Computed values

Within PBEsol, Nb substituting for Ta (NbTa) (site 1 of 2) in Ta2ScLuO8 (P2, no. 3) (sublattice concentration 1/4) is found to have an a-axis lattice constant of 4.891 Å, a cell length b of 5.675 Å, a lattice parameter c of 5.138 Å, a mean dopant-site bond length (CN = 6) of 2.007 Å and a relative change in volume per atom of -0.153 %. Experiment gives the (110) surface of CdTe (F-43m) an ionisation energy of 5.78 eV ((110) face). Within HSE06@PBE, the (110) surface of zinc-blende CdTe (F-43m) (13.8 Å film) is found to have an ionisation energy of 5.64 eV.